Task: estimate the vdW-DF3-opt2 result for rock-salt InSe (space group Fm-3m) (+2.25% biaxial strain in the (001) plane) (remark: doubtful: the k-mesh, or the interpolation on it, may be too coarse).
Answer: cell volume per atom 25.7 A^3/atom

Q: What does PBEsol+U give for AgCd2AlO4 (space group I-42m)?
A: The cell volume per atom is 14.3 A^3/atom.

Task: estimate the HSE06 hybrid DFT result for K2Sb2STe2Se (space group P1).
Answer: cell volume per atom 37.5 A^3/atom

Task: estimate the rVV10 result for Sr2SI2 (space group P-3m1).
Answer: cell volume per atom 36.9 A^3/atom

Task: estimate the r2SCAN+SOC result for tetragonal ordered AlP$_{0.4}$As$_{0.2}$Sb$_{0.4}$ (space group I$\bar{4}$m2, no. 119).
Answer: cell volume per atom 24.3 A^3/atom

Q: What does r2SCAN meta-GGA give for tetragonal ScPd$_2$Au (space group P4/mmm, no. 123)?
A: The cell volume per atom is 16.2 A^3/atom.

Task: estimate the r2SCAN meta-GGA result for trigonal CaLuNi$_2$As$_2$ (space group P$\bar{3}$m1, no. 164).
Answer: cell volume per atom 18.2 A^3/atom

Q: What does PET-OMAD-S (machine-learned potential) give for tetragonal Hf$_2$Zn (space group I4/mmm, no. 139)?
A: The cell volume per atom is 19.1 A^3/atom.

Task: estimate the DFT (PBEsol) result for TbRu2B2 (space group No. 139).
Answer: cell volume per atom 13.9 A^3/atom

Task: estimate the HSEsol+SOC result for monoclinic Sr$_2$Ag$_3$In (space group Cm, no. 8) (under an applied pressure of 1 GPa).
Answer: cell volume per atom 25.5 A^3/atom

Task: estimate the PBEsol+D3 result for KF2 (space group R-3m).
Answer: cell volume per atom 20.2 A^3/atom

Task: estimate the HISS result for rhombohedral Ba$_2$Ni (space group R$\bar{3}$m, no. 166).
Answer: cell volume per atom 44.1 A^3/atom

Q: What does HSE06 hybrid DFT give for MgZr2Ti (space group P4/mmm)?
A: The cell volume per atom is 21.7 A^3/atom.

Task: estimate the r2SCAN meta-GGA result for tetragonal Li$_2$PdH$_4$ (space group I4/mmm, no. 139).
Answer: cell volume per atom 9.3 A^3/atom

Q: What does PET-MAD-S 1.6 (machine-learned potential) give for monoclinic Sr$_2$SeS$_2$ (space group C2/m, no. 12)?
A: The cell volume per atom is 27.3 A^3/atom.

Q: What does vdW-DF3-opt1 give for cubic InN (space group F$\bar{4}$3m, no. 216) (-1.2% (001) biaxial strain)?
A: The cell volume per atom is 15.4 A^3/atom.
In experiments on unstrained InN (P63mc), the volume is 15.39 Å³/atom (diffraction).